Calculated properties

Compound & Symmetry & Method & Result & experiment \\
\hline
rock-salt OU & - & PBE & unit-cell edge length a 4.857 Å & a = 4.92 Å (NaCl type, 298 K) \\
ceria (CeO2) & Fm-3m & BEEF-vdW & unit-cell edge length a 5.503 Å & a = 5.409 Å (powder, minor phase in V-Ti-Cr-Fe alloy, XRD Rietveld refinement) \\
Eu$_3$S$_4$ & I$\bar{4}$3d & LDA & unit-cell edge length a 8.305 Å & a = 8.537 Å (Th3P4 type) \\
alpha-As$_2$Cd$_3$ & I4$_1$/acd & AM05 & unit-cell edge length a 12.634 Å; unit cell dimension c 25.486 Å & a = 12.67, c = 25.48 Å (α, body-centered tetragonal, single crystal, X-ray Weissenberg photographs) \\
CeP$_{12}$Ru$_4$ & Im$\bar{3}$ & HSEsol & unit-cell edge length a 7.973 Å & a = 8.042 Å (polycrystal, X-ray diffraction) \\
3C-CSi & F$\bar{4}$3m & revPBE+D3 & unit-cell edge length a 4.333 Å & a = 4.348 Å (cubic) \\
BaGd$_2$O$_5$Zn & Pnma & r²SCAN+D4 & unit-cell edge length a 12.437 Å; cell length b 5.755 Å; unit cell dimension c 7.129 Å & a = 12.497, b = 5.776, c = 7.16 Å (diffraction, on the paper's own axes) \\
FeSi-type CoSi & - & r2SCAN & unit-cell edge length a 4.379 Å & a = 4.447 Å (FeSi type (B20), X-ray diffraction) \\
Co$_2$Si & Pnma & r²SCAN+D3 & unit-cell edge length a 4.821 Å; cell length b 3.689 Å; unit cell dimension c 6.935 Å & a = 4.918, b = 3.738, c = 7.109 Å (diffraction, on the paper's own axes) \\
B1 AgBr & - & optB88-vdW & unit-cell edge length a 5.802 Å & a = 5.774 Å (fcc) \\
Na3MoO4Cl & P4/nmm & optB88-vdW & unit-cell edge length a 7.484 Å; unit cell dimension c 5.318 Å & a = 7.494, c = 5.341 Å (296 K, diffraction) \\
InO$_3$Y & P6$_3$cm & LDA & unit-cell edge length a 6.210 Å; unit cell dimension c 12.113 Å & a = 6.26, c = 12.249 Å (diffraction) \\
green phase BaCuO$_5$Y$_2$ & - & r²SCAN+rVV10 & unit-cell edge length a 12.124 Å; cell length b 5.645 Å; unit cell dimension c 7.115 Å & a = 12.181, b = 5.658, c = 7.132 Å (diffraction, on the paper's own axes) \\
ISbTe & C2/m & optB86b-vdW & unit-cell edge length a 13.789 Å; cell length b 4.244 Å; unit cell dimension c 9.252 Å; β angle 128.54 deg & a = 13.698, b = 4.229, c = 9.191 Å (monoclinic, single crystal, single-crystal XRD, on the paper's own axes) \\
monoclinic BiMnO$_3$ & C2/c & vdW-DF3-opt2 & unit-cell edge length a 9.545 Å; cell length b 5.527 Å; unit cell dimension c 9.673 Å; β angle 108.53 deg & a = 9.541, b = 5.613, c = 9.863 Å (polycrystal, 300 K, neutron powder diffraction, on the paper's own axes) \\
orthorhombic perovskite AgNbO$_3$ & Pbcm & r2SCAN & unit-cell edge length a 5.576 Å; cell length b 5.635 Å; unit cell dimension c 15.591 Å & a = 5.547, b = 5.604, c = 15.642 Å (polycrystal, 295 K, on the paper's own axes) \\
Ni$_3$O$_8$V$_2$ & Cmce & PBEsol & unit-cell edge length a 5.810 Å; cell length b 11.316 Å; unit cell dimension c 8.123 Å & a = 5.934, b = 11.383, c = 8.238 Å (299 K, diffraction, on the paper's own axes) \\
half-Heusler HfNiSn & F-43m & revPBE & unit-cell edge length a 6.158 Å & a = 6.08 Å (half-Heusler, MgAgAs type) \\
sulvanite Cu3NbS4 & P-43m & vdW-DF2 & unit-cell edge length a 5.696 Å & a = 5.501 Å (powder XRD) \\
LiNZn & F$\bar{4}$3m & r2SCAN & unit-cell edge length a 4.863 Å & a = 4.877 Å (fluorite type) \\
chalcopyrite CdSiAs2 & I-42d & r²SCAN0 & unit-cell edge length a 5.886 Å; unit cell dimension c 10.889 Å & a = 5.884, c = 10.882 Å (chalcopyrite, 298 K) \\
orthorhombic Br$_3$CsPb & - & HSE06+D3 & unit-cell edge length a 8.362 Å; cell length b 11.672 Å; unit cell dimension c 7.901 Å & a = 8.255, b = 11.759, c = 8.207 Å (diffraction, on the paper's own axes) \\
spinel CuRh$_2$S$_4$ & - & PBE0 & unit-cell edge length a 9.796 Å & a = 9.79 Å (cubic spinel, ceramic, X-ray diffraction) \\
Zn2Mo3O8 & P63mc & BEEF-vdW & unit-cell edge length a 5.833 Å; unit cell dimension c 10.102 Å & a = 5.759, c = 9.903 Å (diffraction) \\